Calculated properties

BiP9 (space group P2_1/m) was studied in HSE06, where its calculated band gap equals 1.75 eV. Fe4RhPt4B (space group P1) was studied in r2SCAN, where its mean atomic volume equals 13.4 Å³/atom. Within r2SCAN, Ta2NiOs3Rh2 (space group P4mm) is found to have a mean atomic volume of 14.3 Å³/atom. Al2SiO (space group R-3m) was studied in r2SCAN, where its density ρ equals 2.20 g cm⁻³, its energy above the convex hull of competing phases equals 435 meV/atom, its E_coh equals 4.62 eV per atom and its Fermi-level density of states equals 0.07 per eV per atom. V6Ag3C4(0001) (space group P-31m) (slab: large) was studied in r2SCAN, where its r²SCAN ΔE_ads(O) equals 1.83 eV. Sc2Hf4Ta2C7 (space group C2/m) was studied in r2SCAN, where its calculated band gap equals 0.00 eV. Ba3TiO5 (space group I4/mcm) was studied in HSE06, where its net magnetic moment μ equals 0.00 μ_B/atom. ScVO4 (space group Cmcm) was studied in r2SCAN, where its enthalpy of formation equals -3.12 eV per atom. Within r2SCAN, Ra2P2S6 (space group P2_1/c) is found to have a density ρ of 4.29 g cm⁻³, an energy above the convex hull of competing phases of -63 meV/atom and an E_coh of 4.10 eV per atom. The neutral point defect Vac_Pt in Fe2P-type Pt2Ge (space group P-62m) was studied in r2SCAN, where its vacancy-induced change in total magnetic moment equals 0.00 Bohr magnetons. BaLuHO2 (space group P3_1) was studied in HSEsol, where its mean atomic volume equals 15.3 Å³/atom. Ca6SnO8(211) (space group Fm-3m) was studied in r2SCAN, where its adsorption energy of intact CH4 (r²SCAN) equals -0.31 eV. Within r2SCAN, SrNd2Os3Si9(011) (space group Fmm2) is found to have a specific surface energy of 1.44 J m⁻². CrMnSi2(100) (space group P2_1) was studied in r2SCAN+rVV10, where its specific surface energy equals 2.19 J m⁻². Within r2SCAN+U, Ni5OF8 (space group P-1) is found to have a tensile modulus of 115 GPa. BaSr(TeO3)2 (space group P21) was studied in HSE06, where its calculated band gap equals 5.01 eV. Cd2CoTeO6 (space group P21/c) was studied in r2SCAN+U, where its enthalpy of formation equals -1.36 eV per atom. Within r2SCAN+rVV10, AgWS2I (space group P2/c) is found to have a density ρ of 6.72 g cm⁻³, an energy above the convex hull of competing phases of 20 meV/atom and an E_coh of 4.47 eV per atom. Within r2SCAN+rVV10, Ba2MgSe3 (space group Pnma) is found to have an enthalpy of formation of -2.10 eV per atom. Li8Sr3Ca3Si4N12 (space group P1) was studied in PBEsol ΔSCF, scaled to measurement, where its estimated energy of the first Ce³⁺ 4f–5d absorption band equals 1.81 eV. Within G0W0 with the Wannier-Mott model (from r2SCAN), rock-salt ZnS (space group Fm-3m) is found to have a lowest direct exciton energy (G0W0+BSE) of 3.48 eV. Within r2SCAN+U, MoBO3 (space group R-3c) is found to have a largest atomic magnetic moment of 1.82 Bohr magnetons, a saturation magnetization of 0.00 T and a min(E_non-FM) − EFM of -9 meV per magnetic atom. Yb3Cd2As2Se2 (space group R-3m) was studied in r2SCAN, where its density ρ equals 7.97 g cm⁻³, its energy above the convex hull of competing phases equals 32 meV/atom and its E_coh equals 3.50 eV per atom. Within r2SCAN+rVV10, Rb2BeSe2 (space group Ibam) is found to have a net magnetic moment μ of 0.00 μ_B/atom. The (10-10) surface of V2Re (space group P-3m1) was studied in r2SCAN, where its specific surface energy equals 3.53 J m⁻². Within r2SCAN, Bi2Si3O9 (space group P6_3/m) is found to have a density ρ of 5.56 g cm⁻³, an energy above the convex hull of competing phases of 3 meV/atom and an E_coh of 5.60 eV per atom. SiAsS (space group P2/m) was studied in HSE06+D3, where its mean atomic volume equals 22.4 Å³/atom. The (112) surface of LaRu2SbN (space group Cmcm) was studied in r2SCAN, where its specific surface energy equals 1.15 J m⁻². BiMg2VO6 (space group Pnma) was studied in HSE06, where its calculated lowest direct bandgap equals 4.69 eV, its density ρ equals 5.06 g cm⁻³ and its energy above the convex hull of competing phases equals 2 meV/atom. When BiMg2VO6 (Cmcm) is measured, the density is 5.093 g/cm³ (single crystal, calculated from X-ray cell, single-crystal X-ray diffraction). Within r2SCAN, ZrPt12(110) (space group I4/mmm) (remark: perhaps lowered by a distortion) is found to have a specific surface energy of 1.26 J m⁻². NbPt2 (space group Immm) was studied in r2SCAN, where its K0 equals 264 GPa. Within r2SCAN, Be4TaN4 (space group P63/mmc) is found to have a mean atomic volume of 7.9 Å³/atom.